Simulation summary

crystal & symmetry & case & theory & mean atomic volume [Å^3/atom] & expt. \\
\hline
brannerite-type MgV$_2$O$_6$ & C2/m, #12 & - & r²SCAN+U & 11.2 & volume = 11.28 Å³/atom (diffraction) \\
BaPtSi$_3$ & I4mm, #107 & - & r2SCAN & 19.7 & - \\
ordered Cs$_3$CuSiTe$_{3.5}$Se$_{0.5}$ & Pm, #6 & - & r2SCAN & 41.6 & - \\
Ti$_2$Os$_2$Ir$_2$ZnSi & R$\bar{3}$m, #166 & - & r2SCAN & 13.8 & - \\
Ca2LuCu2Si2S & R-3m & - & r2SCAN & 19.9 & - \\
A15 Ti$_3$Ir & - & - & r2SCAN & 15.7 & volume = 15.71 Å³/atom (diffraction) \\
LaPa$_7$O$_{19}$ & R3m, #160 & - & HSEsol & 13.3 & - \\
tsumoite (BiTe) & - & - & r²SCAN+D4 & 35.3 & volume = 33.94 Å³/atom (diffraction) \\
RbErO$_2$ & R$\bar{3}$m, #166 & - & r²SCAN0 & 16.4 & volume = 16.66 Å³/atom (diffraction) \\
ScAlO$_3$ & R3m, #160 & - & HSEsol & 10.2 & ScAlO3 (Pnma): volume = 9.30 Å³/atom (diffraction) \\
K2Ag2US4 & C2/m, No. 12 & - & r2SCAN & 24.2 & - \\
TaSi$_2$ & Cccm, #66 & - & r2SCAN & 14.4 & TaSi2 (P6422): volume = 14.47 Å³/atom (diffraction) \\
Bi$_2$SiTe$_4$ & R$\bar{3}$m, #166 & - & HSE06+D3 & 29.6 & - \\
ordered Zr$_{0.25}$Ti$_{0.75}$O$_2$ & P$\bar{4}$m2, #115 & non-spin-polarized & r2SCAN & 12.1 & - \\
Ta$_2$P & P6$_3$/mmc, #194 & - & r2SCAN & 16.8 & - \\
B$_3$AsSe$_2$ & R3m, #160 & - & optB88-vdW & 15.8 & - \\
Cu$_2$(NH$_3$)$_4$SO$_4$ & I$\bar{4}$, #82 & - & r²SCAN+U & 9.7 & - \\
La$_3$CuN$_3$ & P4/mmm, #123 & - & r2SCAN & 17.8 & - \\
MnOsAl$_3$ & I4mm, #107 & - & r2SCAN & 13.9 & - \\
ordered Mg$_{0.5}$Cd$_{0.5}$I$_2$ & R$\bar{3}$m, #166 & - & HSE06+D3 & 33.2 & - \\
MgCd$_2$P$_2$ & P$\bar{3}$m1, #164 & - & r2SCAN & 20.6 & - \\
SrMn$_4$Be$_{10}$As$_{10}$ & C2/m, #12 & - & r2SCAN & 16.4 & - \\
SrInSn4 & Cmmm & - & PBEsol & 27.6 & - \\
La$_8$Ge$_{10}$Si$_8$O$_{13}$ & P$\bar{3}$m1, #164 & - & r2SCAN & 18.6 & - \\
ordered PtTe$_{0.25}$Se$_{0.75}$ & R3m, #160 & - & vdW-DF3-opt2 & 20.5 & - \\
cubic AlSb & - & - & r2SCAN & 29.5 & volume = 28.86 Å³/atom (diffraction) \\
LiSbO2 & C2/c & - & r²SCAN+rVV10 & 14.1 & - \\
SrFe$_4$O$_7$ & P$\bar{3}$1c, #163 & - & r2SCAN & 12.7 & - \\
CsBa$_2$NiO$_4$ & P4/mbm, #127 & - & r²SCAN+U & 19.7 & - \\
Al$_3$Ti$_4$N$_7$ & P3m1, #156 & - & r2SCAN & 10.0 & - \\
GeNb$_2$Te$_4$ & P2$_1$/c, #14 & - & r²SCAN+rVV10 & 26.4 & - \\
Hf3Zr4SiO16 & P-42m & - & HSE06 & 10.8 & - \\